Calculated properties

When Rb2SrSnIBr5 (space group Pmmm) is calculated with PBE+D3(BJ) (remark: doubtful: it includes the strain energy of another functional's geometry), the E_f is -1.82 eV per atom.
We ran GGA-PBE on Pd2GeSi (space group P21/m) and found that its average distance from the Pd site to its 10 nearest neighbors is 2.731 Å.
When PZT 50/50 (space group P4mm, #99) (-1.2% biaxial strain parallel to (001)) is calculated with GGA-PBEsol, the hole eff. mass (directional harmonic avg.) is 0.495 m0.
When Ti₂ZrHfO₈ (space group C222, #21) is calculated with GGA-PBE, the a-axis lattice constant is 5.537 Å, the unit cell dimension b is 10.22 Å, the lattice parameter c is 5.537 Å, the calculated density is 5.231 g/cm³ and the avg. NN distance rNN is 1.997 Å.
When BiSnCa₄ (space group P4mm, #99) is calculated with PET-MAD-S 1.6 (machine-learned potential) (remark: without LO-TO splitting), the ω_max(Γ) is 210 cm-1.
When GeSiS₂Se₂ (space group P1, #1) (P1 ordering, 58% unlike pairs) is calculated with PBE+D3, the CBM effective mass is 0.81 m0.
When GeHf₅N₈ (space group Pm, #6) is calculated with HSE06@PBE, the calculated E_gap is 2.28 eV.
We ran HSE06@PBE on AlAgSSe (space group Cc, #9) and found that its calculated E_gap is 2.52 eV.
When CrYCsO₄ (space group Pbcm, #57) is calculated with PBE+U, the a-axis lattice constant is 14.10 Å, the unit cell dimension b is 5.603 Å and the lattice parameter c is 5.518 Å.
We ran LDA on cubic CsO₄Cl ([110] axis strained by +1%, remaining dimensions unchanged) and found that its ΔE vs. the undeformed cell is 0.198 meV atom⁻¹ and its uniaxial stress σ (positive in tension) is 0.325 GPa.
We ran RPBE on W₅Ti₂ (space group Fmmm, #69) (remark: doubtful: it includes the strain energy of another functional's geometry) and found that its E_f is 0.01 eV per atom.
When Ga₄PAsSb₂ (space group P1, #1) is calculated with GGA-PBE, the E_f is -0.22 eV per atom.
We ran MACE-MPA-0 (machine-learned potential) on YSc2N3 (space group Cmcm) and found that its Voigt–Reuss–Hill shear modulus is 143.5 GPa, its E_VRH is 342.7 GPa, its νH is 0.194, its longitudinal acoustic velocity (polycrystalline average) is 8.871 km/s, its isotropic aggregate VS is 5.464 km/s and its Debye temperature from elastic constants is 769.0 K.
We ran TPSS on SnSi₇ (space group P-43m, #215) (at the lattice parameters of GeSi₇) (remark: doubtful: the gap is so narrow that the bands may be crossed or inverted) and found that its calculated E_gap is 0.10 eV.
We ran GGA-PBE on Al₃Zn₂Ni₅ (space group P4/mmm, #123) (+2% biaxial strain parallel to (100)) and found that its mean atomic volume is 12.3 Å³ per atom.
When GaIn₃Se₄ (space group Pm, #6) is calculated with PBE+D3(BJ), the lowest optical phonon frequency at Γ (imaginary shown as negative) is 41.39 cm-1.
We ran LDA on MnNi2Cu (space group Cmmm) (+0.5% uniaxial strain along [100]) and found that its distance from manganese to the furthest atom in its first coordination sphere is 2.502 Å and its mean transverse normal strain is -0.158 %.
When NiTiTe₄ (space group P2/m, #10) is calculated with SCAN (remark: doubtful: it includes the strain energy of another functional's geometry), the E_f is -0.40 eV per atom.
We ran GW (G0W0@PBE) on Ge₂STe (space group Cm, #8) (uniaxial strain ε = +2.4% along [100]) and found that its calculated minimum direct band gap is 0.970 eV.
When orthorhombic silicon diphosphide (space group Pbam, #55) is calculated with HSE06@PBE, the calculated E_gap is 1.83 eV. Experiment gives SiP2 (Pbam) an optical gap of 1.89 eV (300 K, optical absorption).
When ZnLaPO (space group P4/nmm, #129) is calculated with PET-OMAD-S (machine-learned potential), the mean atomic volume is 17.5 Å³ per atom.
We ran PBE+D3(BJ) on Zn₂MgCdTe₄ (space group Pmm2, #25) (uniaxial strain ε = +1.5% along [010]) and found that its ΔE vs. the undeformed cell is 1.011 meV atom⁻¹ and its uniaxial stress σ (positive in tension) is 0.641 GPa.
When Ni₂CoFe₂ (space group R-3m, #166) (+0.75% biaxial strain parallel to (0001)) is calculated with MACE-MPA-0 (machine-learned potential), the mean atomic volume is 11.6 Å³ per atom.
We ran GFN1-xTB (tight binding) on SiGe (space group R-3m) (-2% biaxial strain in the (0001) plane) (remark: doubtful: the gap is so narrow that the bands may be crossed or inverted) and found that its calculated E_gap is 0.11 eV. Measurements on Si0.5Ge0.5 (alloy, amorphous) find an optical gap of 1.43 eV (film, hydrogenated a-Si,Ge:H, about 50 at.% Ge, magnetron sputtered, Tauc plot).
When NbWMo2Se8 (space group P3m1) (at 6 GPa) is calculated with PBE+D3(BJ), the calculated E_gap is 0.00 eV.
We ran PET-OMat-S (machine-learned potential) on InPdAu₂ (space group Pmmm, #47) and found that its lowest optical phonon frequency at Γ (imaginary shown as negative) is 65.25 cm-1.
When Ba2AgSb (space group Fm-3m) (+3.38% shear strain between [110] and [001]) is calculated with GGA-PBE, the ΔE vs. the undeformed cell is 2.078 meV atom⁻¹ and the σ_shear is 0.537 GPa.
We ran SevenNet-0 (machine-learned potential) on ScBN₂ (space group P4/mmm, #123) (at 6 gigapascals) (remark: without LO-TO splitting) and found that its ω_max(Γ) is 597 cm-1.
We ran GGA-PBEsol on PbCdSSe (space group R3m, #160) (+1% biaxial strain parallel to (10-10)) and found that its mean atomic volume is 24.1 Å³ per atom.
We ran r2SCAN+D3(BJ)-ATM on Ga2Al2PAs3 (space group P-4m2) and found that its calculated E_gap is 1.59 eV.
We ran PBE+U on Sn₂ScKO₆ (space group Pmm2, #25) and found that its CBM effective mass is 0.30 m0.
We ran GGA-PBE on NiCoMg (space group Amm2, #38) and found that its mean atomic volume is 13.2 Å³ per atom.